Calculated properties

At the DFT-r2SCAN level, Mg3FeB8 (space group Cmmm) shows a magnetic moment of 0.25 μB/atom.
According to DFT-PBEsol, ordered Sn0.5Si0.5O2 (space group Cc) has an effective mass of electrons of 0.54 m_0.
According to PET-MAD-S 1.6 (machine-learned potential), Ga2NAs (space group P3m1) has a volume of 16.6 A^3/atom.
At the DFT-PBEsol level, Fe3AlSi (space group Pm-3m) shows a formation energy of 0.49 eV atom⁻¹.
According to DFT-PBEsol, cubic CsMnF3 (space group Pm-3m) (remark: not the ground state; doubtful) has a mass density of 5.064 g/cm3, an average nearest-neighbor distance ⟨dNN⟩ of 2.336 Å and a mean bond length between the Mn site and its 6 nearest neighbours of 2.157 Å.
At the DFT-r2SCAN level, Zr3SiO8 (space group P-43m) (ε_[110] = +3.6%, uniaxial) shows an effective mass of electrons of 2.78 m_0.
At the DFT-PBE level, Al5NP2As2 (space group R3m) shows a volume of 19.7 A^3/atom.
At the DFT-PBE level, ordered Sn0.5Si0.5C (space group P63mc) (-0.8% equibiaxial strain in (0001)) shows a calculated direct gap Eg,dir of 2.061 eV.
At the DFT-r2SCAN level, ordered MgZr0.5Ti0.5O3 (space group Fm-3m) shows an effective mass of electrons of 0.32 m_0.
In experiments on unstrained KNi2In9 (P6/mmm), the volume is 23.64 Å³/atom (293 K, diffraction). At the DFT-PBEsol level, KNi2In9 (space group P6/mmm) (-1% equibiaxial strain in (11-20)) shows a volume of 23.2 A^3/atom.
At the DFT-PBE level, TaSbO5 (space group Cmcm) (remark: doubtful) shows a hole effective mass mh* harmonically averaged over directions of 1.610 m_0.
At the vdW-DF-cx level, Co2NiAl (space group Fm-3m) (under 6 GPa) shows a magnetic moment of 0.55 μB/atom.
At the DFT-PBEsol level, KLaSn2O6 (space group P4/mmm) shows a volume of 13.4 A^3/atom.
According to PBEsol+D3(BJ), ordered InSe0.5S0.5 (space group P-6m2) (+0.75% equibiaxial strain in (0001)) (remark: doubtful: it includes the strain energy of another functional's geometry) has an elastic strain energy of 5.000 meV/atom.
Measurements on SnOS (phase not stated) find a density of 5.31 g/cm³ (experimental, not X-ray). According to DFT-PBEsol, SnOS (space group P213) has a mass density of 5.893 g/cm3, an average nearest-neighbor distance ⟨dNN⟩ of 2.296 Å, an a-axis length of 5.728 Å and a mean bond length between the Sn site and its 3 nearest neighbours of 2.116 Å.
At the DFT-PBE level, gamma-cobalt(II) orthosilicate (-1.5% equibiaxial strain in (001)) shows a magnetic moment of 0.86 μB/atom.